Calculated properties

trigonal GaAl₅SbAs₅ (space group P3m1, no. 156) by r2SCAN => volume 24 Å³/atom
HfSSe (space group Pnma) by DD-RSH-CAM => calculated band gap 1.6 eV
hexagonal SrPdSb (space group P6₃/mmc, no. 194) by PBEsol => phonon-limited resistivity at 300 K 39 μΩ cm
orthorhombic Mg₂CdZnTe₃Se (space group Pmm2, no. 25) by r2SCAN => static dielectric constant 9
trigonal V₃S₅Se (space group P3m1, no. 156) by rVV10 => formation energy -0.9 eV/atom
rhombohedral AuCrS₂ (space group R3̄m, no. 166), -1% biaxial strain in the (10-10) plane by r²SCAN50 => net magnetic moment 0.0 μB/atom
NaCl-type SnSb by PBEsol => volume 28 Å³/atom; vs experimental value: volume = 28.79 Å³/atom (diffraction)
triclinic Mg₄Sn₃GeN₈ (space group P1, no. 1) by SOGGA => calculated smallest direct gap 1.417 eV